Calculated properties

tetragonal Nb₂MoPt in P4/mmm; r2SCAN meta-GGA; mean atomic volume: 17 Å³/atom
tetragonal NbRu₈ in I4/mmm; WC; density of electronic states g(E) within roughly 0.2 eV on either side of the Fermi level: 1.099 states/eV per atom
tetragonal LuVNO in P4/mmm, (001) in-plane biaxial strain of +1.5%; PBEsol+DMFT; max. long-lived d moment (PM state): 2.827 Bohr magnetons; maximum instantaneous local moment of a d shell: 2.931 Bohr magnetons
C16H4Br4N4 in P-1, +3.6% biaxial strain in the (100) plane, other dimensions held; HSEsol; calculated Eg^dir: 2.410 eV; direction-averaged hole mass mh (harmonic mean): 1.912 mₑ
triclinic C₈H₆N₂O₂S₄ in P-1, under 1.5 GPa; HSE06+D3; mean atomic volume: 12 Å³/atom; vs experiment: C8H6N2O2S4 (P-1) at ambient pressure: volume 12.81 Å³/atom (298 K, diffraction)
tetragonal BaCaPb in P4/nmm; rVV10; formation enthalpy: -0.6 eV/atom
monoclinic Cu₂HgSnSSe₃ in Cm, -1.5% strain along [001], no Poisson relaxation; HSE06 hybrid DFT; calculated band-gap energy: 0.5 eV
monoclinic LiH₃NBr in P2₁, constrained to the LiH₃NI lattice; HSE06+D3; electron effective mass m*: 0.47 mₑ